{"formula": "Fe2Rh", "sg": "Fd-3m", "xc": "HISS", "net magnetization [μ_B/atom]": 2.4}
{"formula": "rhombohedral CrVZr2", "sg": "R-3m", "case": "on the lattice of Zr2VMo", "xc": "DFT (LDA)", "net magnetization [μ_B/atom]": 0.4}
{"formula": "cubic Co4RhTa", "sg": "F-43m", "xc": "DFT-r2SCAN", "net magnetization [μ_B/atom]": 1.2}
{"formula": "tetragonal PdEuGe3", "sg": "I4mm", "xc": "DFT-PBEsol", "net magnetization [μ_B/atom]": 1.3}
{"formula": "CaCo2B2N", "sg": "I4/mmm", "xc": "WC", "net magnetization [μ_B/atom]": 0.1}
{"formula": "monoclinic NiCo3Rh2", "sg": "C2/m", "case": "+2% uniaxial strain along [001]", "xc": "DFT (LDA)", "net magnetization [μ_B/atom]": 1.0}
{"formula": "rhombohedral cesium hexafluoroosmate(V)", "sg": "R-3", "case": "+3% uniaxial strain along [1-100], other dimensions held", "xc": "DFT-HSE06", "net magnetization [μ_B/atom]": 0.4}
{"formula": "Sc2NbVO7", "sg": "Cm", "xc": "TPSS", "net magnetization [μ_B/atom]": 0.2}
{"formula": "Ni5Ag", "sg": "P4/mmm", "xc": "rVV10+SOC", "net magnetization [μ_B/atom]": 0.5}
{"formula": "cubic AlNiFeTi", "sg": "F-43m", "case": "+4.5% biaxial strain in the (001) plane", "xc": "LAK", "net magnetization [μ_B/atom]": 0.2}
{"formula": "WMnMoAl", "sg": "F-43m", "xc": "AM05+SOC", "net magnetization [μ_B/atom]": 0.5}
{"formula": "FePtNi", "sg": "I4mm", "case": "+2.4% biaxial strain in the (110) plane, other dimensions held", "xc": "AM05", "net magnetization [μ_B/atom]": 1.3}
{"formula": "monoclinic Al2AgCo2", "sg": "C2/m", "xc": "DFT-PBEsol", "net magnetization [μ_B/atom]": 0.5}
{"formula": "cubic BiNiSc", "sg": "F-43m", "case": "on the lattice of YNiBi", "xc": "rSCAN", "net magnetization [μ_B/atom]": 0.0}
{"formula": "YVOSe2", "sg": "C2/m", "xc": "MS0", "net magnetization [μ_B/atom]": 0.4}
{"formula": "tetragonal Mn3Nb2Sc", "sg": "P4/mmm", "case": "at 4 GPa", "xc": "DFT-PBEsol", "net magnetization [μ_B/atom]": 0.2}
{"formula": "L10 FeNi", "xc": "DFT (LDA)", "net magnetization [μ_B/atom]": 1.4, "observed": "Fe0.5Ni0.5 (alloy, Fm-3m): saturation moment per atom 1.65 μB (magnetisation)"}
{"formula": "cubic Co3Si", "sg": "Pm-3m", "case": "+0.75% biaxial strain in the (111) plane", "xc": "MGGAC", "net magnetization [μ_B/atom]": 1.2}
{"formula": "D022 Pt3V", "xc": "SOGGA11", "net magnetization [μ_B/atom]": 0.0, "observed": "saturation moment per atom 0.025 μB (4.2 K, high-field magnetization to 150 kOe)"}
{"formula": "tetragonal PbTi2O2", "sg": "I4/mmm", "xc": "r²SCAN+rVV10", "net magnetization [μ_B/atom]": 0.3}
{"formula": "trigonal Zr2VS3Se3", "sg": "P3m1", "xc": "DFT-PBEsol", "net magnetization [μ_B/atom]": 0.1}
{"formula": "rhombohedral CeNa2CsCl6", "sg": "R3", "xc": "DFT-PBEsol", "net magnetization [μ_B/atom]": 0.1}
{"formula": "rhombohedral Co3ZnY2", "sg": "R-3m", "xc": "MS1", "remark": "doubtful: it relaxed to a cell whose proportions differ from the given one's by over 8%", "net magnetization [μ_B/atom]": 0.6}
{"formula": "cubic Ga5CuO8", "sg": "F-43m", "xc": "DFT-r2SCAN", "net magnetization [μ_B/atom]": 0.0}